Within LDA, elemental silicon [Ia$\bar{3}$] (remark: doubtful: it includes the strain energy of another functional's geometry) is found to have an energy relative to the diamond structure of 121.9 meV/atom.
Within PET-OMAD-S (machine-learned potential), NbMoN$_{2}$ [P$\bar{3}$m1] is found to have an elastic constant C44 of 255.0 GPa.
Within r2SCAN+rVV10, H$_{2}$NiO$_{2}$ [P$\bar{3}$m1] (started as C2/m) is found to have a net magnetic moment of 0.4 μB/atom.
Within PBEsol, VNbS4 [P21/c] is found to have a formation energy of -0.9 eV/atom.
Within SevenNet-0 (machine-learned potential), Cu$_{2}$InGaO$_{4}$ [Imm2] (remark: without LO-TO splitting) is found to have a highest zone-center phonon frequency of 712 cm-1.
minrecordite CaZnC$_{2}$O$_{6}$ was studied in LDA+U, where its calculated band gap equals 4.1 eV.
Sc$_{4}$InB$_{2}$N$_{7}$ [Cm] (+1% biaxial strain in the (001) plane, other dimensions held) was studied in BLYP, where its calculated smallest direct gap equals 1.006 eV.
Within vdW-DF-cx, an isolated sheet of ZrSn$_{2}$S$_{6}$ is found to have a mean electron effective mass of 0.60 m_e.
yttrium monoaluminate [R$\bar{3}$c] was studied in PBEsol, where its mean electronic relative permittivity equals 4.278, its long-wavelength refractive index (mean over directions) equals 2.068 and its birefringence (extraordinary less ordinary index) equals -0.046. Experimentally, YAlO3 (Pnma) has a refractive index of 1.97 (mean index) and a size of the birefringence of 0.017 (single crystal, at 589 nm). Experimentally, YAlO3 (orthorhombic distorted perovskite (Pbnm), Pnma) has an electronic permittivity of 3.625 (single crystal, along b, 300 K, spectroscopic ellipsometry).
Li2PbNAs [P4/mmm] (+1% biaxial strain in the (001) plane, other dimensions held) was studied in optB88-vdW, where its density of states within about 0.2 eV of the Fermi level equals 0.673 states/eV per atom, its energy relative to the unstrained cell equals 1.639 meV/atom and its mean in-plane stress, positive in tension equals 1.455 GPa.
Within PBEsol, Y$_{2}$Sc$_{3}$N$_{5}$ [C2/m] (+1.6% uniaxial strain along [100]) is found to have a lattice constant a of 11.05 Å, a lattice constant b of 3.262 Å, a lattice constant c of 8.041 Å, a density of 5.055 g/cm³, a mean distance to the nearest neighbour of 2.268 Å and a shortest distance from N to its first shell of neighbours of 2.250 Å.
Within EAM (force field), Fe3Pt6Ni2Ag [C2/m] (+2.4% biaxial strain in the (010) plane) is found to have an energy relative to the unstrained cell of 14.11 meV/atom and a mean in-plane stress, positive in tension of 7.104 GPa.